monoclinic Na3CdIn2O6 (space group C2/m, No. 12); r2SCAN meta-GGA; volume 12.5 A^3/atom
tetragonal ZrTiGe2Sb2 (space group P4mm, No. 99); r2SCAN meta-GGA; volume 20.0 A^3/atom
monoclinic Fe4Co (space group C2/m, No. 12); r2SCAN meta-GGA; volume 11.5 A^3/atom
rhombohedral Ba8Rh3Ag (space group R-3m, No. 166); r²SCAN+rVV10; volume 42.7 A^3/atom
monoclinic Ba8Rh2Pt (space group C2/m, No. 12); r²SCAN+rVV10; volume 46.3 A^3/atom
monoclinic Rb3Nd2AcSe6 (space group C2/m, No. 12); r²SCAN+rVV10; volume 33.4 A^3/atom
ScAg6Zn5 (space group Cmmm); r2SCAN meta-GGA; volume 16.2 A^3/atom
tetragonal ScRuIn (space group I4mm, No. 107); r2SCAN meta-GGA; volume 18.1 A^3/atom
La2Ni4BiSb3 (space group P-4m2); r2SCAN meta-GGA; volume 20.7 A^3/atom
monoclinic NiAu2GaO6 (space group C2/c, No. 15); r²SCAN+U; volume 11.3 A^3/atom
ZnFeO(PO4) (space group Cc); r²SCAN+U; volume 11.6 A^3/atom
tetragonal SrLaBi (space group P4/nmm, No. 129); r²SCAN+rVV10; volume 36.1 A^3/atom
tetragonal Sc2Au2Al (space group P4/mbm, No. 127); r2SCAN meta-GGA; volume 19.4 A^3/atom
monoclinic Rb2NaZn2H5C4O14 (space group P21/c, No. 14); r²SCAN+rVV10; volume 10.8 A^3/atom; vs lab value: volume = 11.19 Å³/atom (diffraction)
La2Pt4Sn3Ge (space group P-4m2); r2SCAN meta-GGA; volume 22.0 A^3/atom
Ba2Pd3ZnGa4 (space group P-4m2); r2SCAN meta-GGA; volume 21.5 A^3/atom
monoclinic Cs2UBr4F2 (space group C2/m, No. 12); r²SCAN+U; volume 34.3 A^3/atom
trigonal K3AgNi2Cl9 (space group P-3m1, No. 164); r²SCAN+U; volume 23.6 A^3/atom
monoclinic La5AcN6 (space group C2/m, No. 12); r2SCAN meta-GGA; volume 19.1 A^3/atom
HfCuAl2 (space group Cmcm); r2SCAN meta-GGA; volume 15.9 A^3/atom
cubic IrZn6 (space group Fm-3m, No. 225); r2SCAN meta-GGA; volume 14.9 A^3/atom
monoclinic Mn3OF5 (space group C2/m, No. 12); r²SCAN+U; volume 12.5 A^3/atom
TiTaCrRh (space group P4mm); r2SCAN meta-GGA; volume 14.7 A^3/atom
monoclinic CuAuSe4 (space group P2/c, No. 13); r2SCAN meta-GGA; volume 22.1 A^3/atom; vs lab value: CuAuSe4 (P21/m): volume = 21.67 Å³/atom (diffraction)